Simulation summary

Q: What does HSE06 give for Au2BaO4 (space group #88)?
A: The mean atomic volume is 15 Å³/atom.
Experiment gives Au2BaO4 (I41/a) a volume of 15.14 Å³/atom (diffraction).

Task: estimate the TM result for Zr2La2O7 (space group #12).
Answer: ΔE_f -3.4 eV/atom
In experiments on Zr2La2O7 (Fd-3m), the formation enthalpy is -4102 kJ/mol, or -3.865 eV/atom (powder, 298 K, high-temperature oxide melt drop solution calorimetry).